Simulation summary

AgCuTi2 (space group P3m1) was studied in SevenNet-0 (machine-learned potential), where its bulk modulus B0 equals 109 GPa.

Within optB88-vdW, Nowotny–Juza LiZnP is found to have a volume per atom of 16.0 Å3/atom. In experiments on LiZnP (F-43m), the volume is 16.08 Å³/atom (diffraction).

Within LAK, cubic CeO2 (+2% biaxial strain in (001), no Poisson relaxation) is found to have an E(ε) − E(0) of 13.08 meV atom⁻¹ and a mean in-plane stress σ∥ (positive = tensile) of 8.196 GPa.

Within GFN1-xTB (tight binding), TiN (ε_[001] = +3.6%, uniaxial) is found to have an E(ε) − E(0) of 9.855 meV atom⁻¹ and a longitudinal stress in uniaxial tension (+) or compression (−) of 8.406 GPa.

ordered Ta0.75Nb0.25C (space group P4/mmm) was studied in PBEsol, where its E_form equals -0.67 eV per atom.

Within PBEsol, B1 MgS (ε_[110] = +3%, uniaxial) is found to have a bulk modulus B0 of 73 GPa. When unstrained MgS (Fm-3m) is measured, the bulk modulus is 78.9 GPa.

rocksalt CaTe (space group Fm-3m) was studied in LDA, where its hole conductivity effective mass (directional harmonic mean) equals 0.289 m_0.

ZrW3Al2C2 (space group P3m1) was studied in PBEsol, where its D_calc equals 10.79 g/cm^3, its ⟨dNN⟩ equals 2.292 angstrom, its cell parameter a equals 3.062 angstrom, its c lattice constant equals 13.65 angstrom and its average distance from the Zr site to its 3 nearest neighbors equals 2.236 angstrom.

3R-CaSi2 (space group R-3m) (at a pressure of 1 GPa) was studied in r²SCAN (remark: doubtful), where its intrinsic resistivity at 300 K equals 41.6 uOhm cm. In experiments on CaSi2 (3-layer polytype, R-3m) at ambient pressure, the resistivity is 33.2 μΩ cm (polycrystal, 273 K).

Within LDA, L21 NbRu2Al (at a pressure of 3 GPa) is found to have a volume per atom of 13.9 Å3/atom. Experimentally, NbRu2Al (Fm-3m) at ambient pressure has a volume of 14.43 Å³/atom (diffraction).

Within PET-OMAD-S (machine-learned potential), LaLiGe (space group P6_3mc) is found to have a Hill shear modulus of 30.20 GPa, a Hill-averaged Young's modulus of 75.53 GPa, an elastic stiffness constant C11 of 98.14 GPa, an elastic stiffness constant C12 of 35.03 GPa, an elastic stiffness constant C13 of 32.92 GPa and an elastic stiffness constant C33 of 65.06 GPa.

FeSi-type ReSi was studied in PET-OMAD-S (machine-learned potential), where its bulk modulus B0 equals 244 GPa.